First-principles data

* In2Te (R-3m, no. 166), 4 GPa: MACE-MPA-0 (machine-learned potential) V/N 28.5 A^3/atom
* TiVN (P4/nmm): vdW-DF3-opt2 V/N 10.9 A^3/atom
* SnCaO3 (R-3, no. 148), -3% axial strain in the [11-20] direction: HSE06 V/N 13.2 A^3/atom [lab value: unstrained SnCaO3 (R-3): volume 13.29 Å³/atom (diffraction)]
* ZnCdMgTe3 (Cm, no. 8): r2SCAN+rVV10 V/N 32.0 A^3/atom
* Zn2NbTi (P4/mmm, no. 123): HSE12 V/N 15.6 A^3/atom
* Be4GeSn (R-3m, no. 166): r2SCAN V/N 14.5 A^3/atom
* InTa3 (P4/mmm, no. 123): WC V/N 18.5 A^3/atom
* RbTlCu2I4 (I222): PBEsol V/N 36.5 A^3/atom
* Zr3Mg2SrN6 (C2/m, no. 12): PET-OMAD-S (machine-learned potential) V/N 12.5 A^3/atom
* SnCrO2 (P63/mmc, no. 194), (11-20) biaxial strain, ε = +1.5%: HISS V/N 13.3 A^3/atom
* InRu2Lu3 (P4/mmm, no. 123): PET-MAD-S 1.6 (machine-learned potential) V/N 20.1 A^3/atom
* FeMnF6 (R-3, no. 148): PBEsol (remark: not the ground state) V/N 13.7 A^3/atom